Computed values

Task: estimate the r²SCAN result for Zr2PtSi2 (Immm).
Answer: bulk modulus 175 GPa

Q: What does r²SCAN give for Mo16CoNi31 (Fmm2, #42)?
A: The bulk modulus is 255 GPa.

Task: estimate the r²SCAN+rVV10 result for Y2Ni4GaGe3 (P-4m2).
Answer: bulk modulus 138 GPa

Task: estimate the GGA-PBEsol result for forsterite (Mg2SiO4) (Pnma).
Answer: bulk modulus 125 GPa
Experiment gives Mg2SiO4 (Pnma) a bulk modulus of 129 GPa (olivine, single crystal, Brillouin scattering).

Task: estimate the r²SCAN result for Ti3O (P312, #149).
Answer: bulk modulus 166 GPa

Q: What does r²SCAN+rVV10 give for Sb4Te5Se (Cm, #8)?
A: The bulk modulus is 31 GPa.

Task: estimate the r²SCAN result for PtGe64 (R-3m, #166).
Answer: bulk modulus 70 GPa

Task: estimate the r²SCAN result for ErCo2Si2 (I4/mmm, #139).
Answer: bulk modulus 164 GPa